Calculated properties

Compound & Space group & Case & Functional & Result & measured \\
\hline
Pt$_{3}$Ga & I4/mcm & - & PBE & N(E) within ~0.4 eV of E$_{F}$ 0.566 states/eV per atom & - \\
trigonal Mg$_{3}$As$_{2}$ & - & - & r2SCAN+D3(BJ) & calculated min. direct gap 1.666 eV & Mg3As2 (cubic, Ia-3): band gap = 2.6 eV \\
HfTi2N3 & P-3m1 & - & SevenNet-0 (machine-learned potential) & cell volume per atom 10.3 Å³/atom & - \\
hexagonal Na3Sb & P63/mmc & - & PBEsol & cell volume per atom 28.8 Å³/atom & volume = 29.48 Å³/atom (diffraction) \\
CaMg$_{3}$O$_{4}$ & Pm$\bar{3}$m & - & PBEsol & highest Γ-point phonon frequency of the simulation cell 570.8 cm⁻¹; energy relative to the composition-weighted average of CaO and MgO in their Fm$\bar{3}$m forms 129.7 meV/atom & - \\
TiNbTaAl$_{5}$ & P4/mmm & - & r2SCAN & volumetric mass density 5.873 g/cm³; average nearest-neighbor distance ⟨d$_{NN}$⟩ 2.789 Å; lattice parameter a 3.944 Å; c-axis lattice parameter 8.301 Å; mean bond length between the Ta site and its 12 nearest neighbours 2.845 Å & - \\
B3 ZnO & - & 5 GPa & GLLB-SC & direction-averaged hole mass m$_{h}$ (harmonic mean) 0.627 m₀ & ZnO (wurtzite, P63mc) at ambient pressure: hole mass = 0.59 m_e (single value) \\
La$_{2}$PTe & P4/mmm & - & optB88-vdW & energy relative to the composition-weighted average of LaTe and LaP in their Fm$\bar{3}$m forms 50.02 meV/atom & - \\